{"formula": "trigonal LiMnWCl6", "sg": "P312", "xc": "r2SCAN+U", "formation energy from the elements [eV/atom]": -1.46}
{"formula": "L10 Ni2FeGa", "xc": "r2SCAN", "volume [A^3/atom]": 11.7}
{"formula": "monoclinic potassium hexachloroniobate(V) (KNbCl6)", "sg": "P2_1", "xc": "r2SCAN+rVV10", "volume [A^3/atom]": 27.9}
{"formula": "trigonal Ca10Mn2N7", "sg": "P-3m1", "xc": "r2SCAN", "max. atomic moment [μB]": 3.42, "magnetisation μ_0M [T]": 0.00, "magnitude of the spin polarization at the Fermi level [%]": 0.0, "FM stabilisation energy against the most favourable competing order [meV per magnetic atom]": -469}
{"formula": "AcBe2F7", "sg": "Cm", "xc": "HSE06", "theoretical smallest direct gap [eV]": 9.70}
{"formula": "cubic Ca2AuSb", "sg": "Fm-3m", "xc": "r2SCAN", "volume [A^3/atom]": 26.3}
{"formula": "hexagonal DyPd2Sb", "sg": "P6_3/mmc", "xc": "PBE", "ρ_calc [g/cm³]": 10.06, "electronic density of states at the Fermi level N(E_F) [per eV per atom]": 0.66}
{"formula": "monoclinic NaMn2F7", "sg": "C2/c", "xc": "PBE", "max. atomic moment [μB]": 3.31, "magnetisation μ_0M [T]": 0.61, "magnitude of the spin polarization at the Fermi level [%]": 100, "FM stabilisation energy against the most favourable competing order [meV per magnetic atom]": 13}
{"formula": "rhombohedral LiY2CuSe4", "sg": "R-3m", "xc": "r2SCAN", "volume [A^3/atom]": 23.1}
{"formula": "tetragonal TiCo2Pd", "sg": "P4/mmm", "xc": "r2SCAN", "theoretical energy band gap [eV]": 0.00}
{"formula": "titanium(IV) oxide-II", "sg": "Pbcn", "xc": "G0W0 from r2SCAN", "theoretical difference between the direct and fundamental G0W0 band gaps without excitonic effects [eV]": 0.09}
{"formula": "rhombohedral thallium manganese trichloride (TlMnCl3)", "sg": "R-3c", "xc": "r2SCAN+U", "formation energy from the elements [eV/atom]": -1.47}
{"formula": "tetragonal Sr2NbMoO6", "sg": "I4/m", "xc": "r2SCAN+U", "formation energy from the elements [eV/atom]": -3.02}
{"formula": "tetragonal CuZnPS4", "sg": "I-4", "xc": "HSE06", "theoretical energy band gap [eV]": 3.14}
{"formula": "monoclinic LiLu2NbO6", "sg": "P2_1/c", "xc": "r2SCAN", "volume [A^3/atom]": 11.6}
{"formula": "monoclinic Cu2SiSe3", "sg": "Cc", "xc": "HSEsol", "volume [A^3/atom]": 20.3}
{"formula": "CsFeSeO4", "sg": "C2", "xc": "PBE", "max. atomic moment [μB]": 3.18, "magnetisation μ_0M [T]": 0.00, "FM stabilisation energy against the most favourable competing order [meV per magnetic atom]": -605}
{"formula": "orthorhombic PbCdOF2", "sg": "Cmcm", "xc": "r2SCAN+rVV10", "ρ_calc [g/cm³]": 8.05, "energy relative to the most stable decomposition products [meV atom⁻¹]": 14, "atomisation energy per atom [eV/atom]": 3.88}
{"formula": "orthorhombic TlFe2S2", "sg": "Cmmm", "xc": "r2SCAN+rVV10", "net magnetization [Bohr magnetons per atom]": 0.00}
{"formula": "hexagonal bismuth(III) iodide (BiI3)", "sg": "P6_3/m", "xc": "PBE", "formation energy from the elements [eV/atom]": -0.41, "expt.": "BiI3 (R-3): formation enthalpy = -150 kJ/mol (at 298 K)"}
{"formula": "rhombohedral Cs2HBr", "sg": "R-3m", "xc": "DD-RSH-CAM with spin-orbit coupling", "theoretical energy band gap [eV]": 5.85}
{"formula": "EuCl2", "sg": "P-62m", "xc": "r2SCAN+rVV10", "max. atomic moment [μB]": 6.88, "magnetisation μ_0M [T]": 1.12, "FM stabilisation energy against the most favourable competing order [meV per magnetic atom]": 2}
{"formula": "triclinic Zn3Al2Te6", "sg": "P1", "xc": "HSEsol", "theoretical energy band gap [eV]": 2.25}
{"formula": "orthorhombic GdPtCu2Zn2", "sg": "C222_1", "xc": "r2SCAN+rVV10", "max. atomic moment [μB]": 7.04, "magnetisation μ_0M [T]": 0.00, "magnitude of the spin polarization at the Fermi level [%]": 0.0, "FM stabilisation energy against the most favourable competing order [meV per magnetic atom]": -8}